Computed values

At the SevenNet-0 (machine-learned potential) level, Si3CGe2 (P3m1) (at 4 GPa) shows a volume of 16.5 Å³ per atom.
At the SevenNet-0 (machine-learned potential) level, GaFeMo (I4mm, tetragonal) (remark: doubtful: it relaxed to a cell whose proportions differ from the given one's by over 8%) shows a volume of 13.6 Å³ per atom.
At the DFT-PBEsol level, ordered Ba₀.₅Sr₀.₅HfO₃ (Fm3̄m, cubic) shows a volume of 14.1 Å³ per atom.
At the DFT (LDA) level, ZnSbAsO (P4/nmm, tetragonal) (at a pressure of 12 GPa) shows a volume of 14.8 Å³ per atom.
According to DFT-r2SCAN, ordered Zr₅Al₀.₅Ga₀.₅Pb₃ (P3̄1m, trigonal) has a volume of 22.2 Å³ per atom.
According to DFT-PBE, π-Al₉FeMg₃Si₅ has a volume of 16.6 Å³ per atom. Measurements on it find a volume of 16.80 Å³/atom (diffraction).
At the MACE-MPA-0 (machine-learned potential) level, HgSO4 (F-43m) shows a volume of 26.3 Å³ per atom. In the lab, HgSO4 (Pmn21) shows a volume of 12.65 Å³/atom (diffraction).
According to rev-vdW-DF2, ordered GeS₀.₅Se₀.₂₅Te₀.₂₅ (Pm, monoclinic) has a volume of 23.6 Å³ per atom.
At the DFT-PBE level, CrCdGe (Pnma, orthorhombic) shows a volume of 18.3 Å³ per atom.
At the PET-OMAD-S (machine-learned potential) level, ordered TiTa₀.₅Nb₀.₅SiGe (Pmm2, orthorhombic) (ε_biax = +2% in the (010) plane) shows a volume of 15.7 Å³ per atom.
At the MACE-MPA-0 (machine-learned potential) level, Ga3P2N (Cmc21) (+0.8% uniaxial strain along [001]) shows a volume of 17.4 Å³ per atom.
At the optB88-vdW level, ordered LaCl₁.₅I₁.₅ (Amm2, orthorhombic) (-0.75% [100] uniaxial strain) shows a volume of 32.5 Å³ per atom.
According to DFT-PBEsol, α-Al₃Y has a volume of 19.2 Å³ per atom.
According to DFT-r2SCAN, Sb2S2Te (I4/mmm) (at 8 GPa) has a volume of 22.8 Å³ per atom.
According to PBE+U, NiRu₂Ca₃O₉ (Cmcm, orthorhombic) has a volume of 12.0 Å³ per atom.
At the DFT-PBEsol level, SnAlAu₅Ag (R3m, rhombohedral) shows a volume of 17.7 Å³ per atom.
According to DFT (LDA), TiGeSi₂O₈ (P3m1, trigonal) (at a pressure of 10 GPa) has a volume of 18.0 Å³ per atom.
At the MACE-MPA-0+D3(BJ) (machine-learned potential) level, ordered Mg₀.₆Zn₀.₄O (R3̄m, rhombohedral) (ε_biax = -4.5% in the (0001) plane) shows a volume of 9.0 Å³ per atom.
According to DFT-PBE, MgPtO2 (R-3m) has a volume of 11.1 Å³ per atom.
According to MACE-MPA-0 (machine-learned potential), Hf4Nb (P-3m1) (at 0.5 GPa) has a volume of 21.6 Å³ per atom.
At the PET-OMat-S (machine-learned potential) level, ordered Sn₀.₅Si₁.₅GeC (Cm, monoclinic) (+1% [100] uniaxial strain) shows a volume of 17.1 Å³ per atom.
At the MACE-MPA-0 (machine-learned potential) level, TiWTe8 (P422) shows a volume of 29.1 Å³ per atom.
According to rigid-ion Morse (force field), hexagonal Gd₂O₃ has a volume of 14.9 Å³ per atom. As measured, Gd2O3 (Ia-3) has a volume of 15.70 Å³/atom (diffraction).
At the PET-OMAD-S (machine-learned potential) level, ordered Mg₀.₅Cd₀.₅S₀.₅Se₀.₅ (Pmm2, orthorhombic) (ε_biax = -3% in the (001) plane) shows a volume of 24.8 Å³ per atom.